With GGA-PBEsol, we obtain for Cu6Ir3Pt (P-6m2) (-2.4% biaxial strain in the (0001) plane) a calculated energy gap of 0.00 eV.

With GGA-PBE, we obtain for Nb₆Fe₇ mu phase (ε_biax = -1% in the (0001) plane) a DOS near EF (about ±0.4 eV) of 1.171 states/eV per atom, a near-EF spin polarization of -5.63 %, a largest local magnetic moment (spin contribution) of 1.393 Bohr magnetons, an energy difference ΔE with respect to the unstrained lattice of 3.412 meV/atom and a mean biaxial stress (tension positive) of -3.587 GPa.

Calculations on rocksalt TiC with PBEsol+SOC (remark: doubtful: it includes the strain energy of another functional's geometry) yield a formation energy of -0.91 eV/atom. In the lab, it shows a formation enthalpy of -186 kJ/mol, or -0.964 eV per atom (give or take 0.093, at 298 K).

Calculations on PbZn₂Se₃ (lead zinc selenide) (Immm, orthorhombic) with LDA yield a DOS near EF (about ±0.2 eV) of 0.137 states/eV per atom.

With GGA-PBE, we obtain for a 2D sheet of SnSSe (remark: without LO-TO splitting) a highest phonon wavenumber at q = 0 (without LO–TO splitting) of 315 cm⁻¹.

Calculations on In3AlP3As (P3m1) (-0.75% uniaxial strain along [0001]) with PET-OMat-S (machine-learned potential) yield an energy difference ΔE with respect to the unstrained lattice of 0.484 meV/atom and a uniaxial normal stress (compression negative) of -0.811 GPa.

Calculations on ordered Mg₀.₅Zn₀.₅S₀.₅Se₀.₅ (P3m1, trigonal) (ε_biax = -1.2% in the (0001) plane) with MACE-MPA-0 (machine-learned potential) yield an energy difference ΔE with respect to the unstrained lattice of 2.261 meV/atom and a mean biaxial stress (tension positive) of -1.294 GPa.

With r²SCAN, we obtain for the Ni-Ag compound NiAg (R-3m, rhombohedral) a mean magnitude of the group velocity on the Fermi surface of 3.964 10⁵ m/s and a largest local magnetic moment (spin contribution) of 0.547 Bohr magnetons.

Calculations on AlBN₂ (Pmm2, orthorhombic) (at 1.5 GPa) with r²SCAN yield a calculated lowest direct bandgap of 3.462 eV.

Calculations on Sb₂Ga₃As₅ (Cm, monoclinic) with r2SCAN+rVV10 (remark: doubtful: it includes the strain energy of another functional's geometry) yield a formation energy of -0.14 eV/atom.

Calculations on B1 CdS (relaxed from the rocksalt structure) with PET-OMAD-S+D3(BJ) (machine-learned potential) yield an energy relative to zinc blende of 19.40 meV/atom.

With GGA-PBE, we obtain for HgTe (mercury telluride) (P6₄22, hexagonal) a calculated energy gap of 0.00 eV. Measurements on HgTe (zincblende, F-43m) find a band gap of 0.0 eV (298 K, zero-gap, direct).

Calculations on LiInTaP₃ (lithium indium tantalum phosphide) (Ama2, orthorhombic) with GGA-PBEsol yield a formation energy of -0.17 eV/atom.

Calculations on monoclinic InGaO₃ (C2/m, monoclinic) (-1% uniaxial deformation along [010]) with HSE06@PBE yield a calculated lowest direct bandgap of 3.485 eV. As measured, unstrained InGaO3 (β-Ga2O3 type, C2/m) has a band gap of 3.3 eV (approximate).

Calculations on Nb₄MoCN₄ (R3m, rhombohedral) with PET-OMat-S (machine-learned potential) yield a single-crystal elastic constant C44 of 133.5 GPa, a νH of 0.344, a longitudinal sound velocity vl (polycrystalline) of 6.535 km s⁻¹, a vt (polycrystal) of 3.184 km s⁻¹ and a Debye temperature from elastic constants of 478.4 K.

Calculations on InGa₂BN₄ (Pm, monoclinic) with optB88-vdW (remark: doubtful: it includes the strain energy of another functional's geometry) yield a formation energy of -0.45 eV/atom.